When ZrCu3S4 in P-43m is calculated with TM, the calculated energy gap is 0.00 eV.

When HfSn2S2Se4 in P3m1 is calculated with vdW-DF2, the hole eff. mass (directional harmonic avg.) is 0.725 m_e.

We ran MACE-MPA-0+D3(BJ) (machine-learned potential) on Hg2Zn4S3Se3 in P3m1 and found that its shear modulus (VRH average) is 20.73 GPa, its VRH-averaged elastic modulus E is 56.07 GPa, its elastic stiffness c11 is 90.95 GPa, its elastic stiffness c12 is 51.51 GPa, its elastic stiffness c13 is 41.57 GPa and its elastic stiffness c33 is 120.0 GPa.

We ran SG4 on Ba2AlGeP in P21/m (remark: without LO-TO splitting) and found that its highest-frequency Γ mode without LO–TO splitting is 451 cm-1.

When Pb2CdCl6 in P-31m is calculated with r²SCAN+rVV10, the crystal density is 4.721 g/cm³, the average distance from each atom to its closest neighbor is 2.713 angstrom, the lattice parameter a is 7.201 angstrom, the c-axis lattice parameter is 5.792 angstrom and the mean bond length between the Cl site and its 3 nearest neighbours is 2.819 angstrom.

When SnBr3 in R-3 is calculated with r²SCANh, the calculated smallest direct gap is 3.294 eV.

We ran r²SCAN on Ta4Nb7 in P-1 (under an applied pressure of 3 GPa) and found that its V/N is 17.8 Å³ per atom.

We ran PBEsol on lithium phosphate (Li3PO4) in I-42m and found that its shear modulus (VRH average) is 44.22 GPa, its VRH-averaged elastic modulus E is 111.5 GPa, its elastic stiffness c11 is 122.0 GPa, its elastic stiffness c12 is 47.75 GPa and its elastic stiffness c13 is 62.65 GPa.

When Sc2V2AsP3O16 in Cm (spins antiparallel between neighbouring (001) planes) is calculated with TASK, the net magnetic moment μ is 0.00 μB per atom.

When Zr3P4 in I-43d is calculated with SevenNet-l3i5 (machine-learned potential), the B_0 is 150 GPa.

When IrSn in P21/c is calculated with vdW-DF2 (remark: doubtful: it includes the strain energy of another functional's geometry), the ΔH_f is 0.29 eV per atom.

We ran r²SCAN+SOC on Zn7Al in Fm-3m and found that its V/N is 14.6 Å³ per atom.

We ran MACE-MPA-0 (machine-learned potential) on GaAl4PAs4 in R3m (remark: without LO-TO splitting) and found that its highest-frequency Γ mode without LO–TO splitting is 406 cm-1.

We ran r²SCAN+D3(BJ) on sulfur (S) in P21/c (-3.6% uniaxial deformation along [001]) and found that its V/N is 24.7 Å³ per atom. Experimentally, unstrained S (Fddd) has a volume of 25.76 Å³/atom (298 K, diffraction).

When C14H14F2N2OZn in P-1 is calculated with rVV10, the ΔH_f is -0.34 eV per atom.

We ran r²SCAN on cubic pyrochlore calcium pyrotantalate and found that its ΔH_f is -3.34 eV per atom.

We ran PET-OMat-S (machine-learned potential) on CoRu2Au in P4/mmm and found that its V/N is 14.0 Å³ per atom.

We ran r²SCAN on YNaSn2S4 in P2/m and found that its mean bond length between the Na site and its 6 nearest neighbours is 2.866 angstrom.

When TiSSe in I212121 (+1% uniaxial deformation along [010]) is calculated with PBEsol, the longest Ti–X distance (X = first-shell neighbor) is 2.387 angstrom and the average transverse strain is -0.160 %.

When Ca2Ni3P in R-3m is calculated with PBEsol, the V/N is 14.7 Å³ per atom.

When half-Heusler YNiSb ((001)-plane biaxial strain: +0.8%) is calculated with LDA, the V/N is 20.3 Å³ per atom. Experimentally, unstrained YNiSb (F-43m) has a volume of 20.96 Å³/atom (diffraction).

When LaBiGeN2O2 in P3m1 is calculated with MACE-MPA-0 (machine-learned potential), the B_0 is 96 GPa.

We ran CHGNet 0.3.0 (machine-learned potential) on CeWO4 in C2/c and found that its lowest ω_opt(Γ) (< 0 if imaginary) is 77.59 cm-1.

We ran SOGGA on AlB4N2P3 in R3m and found that its calculated energy gap is 0.00 eV.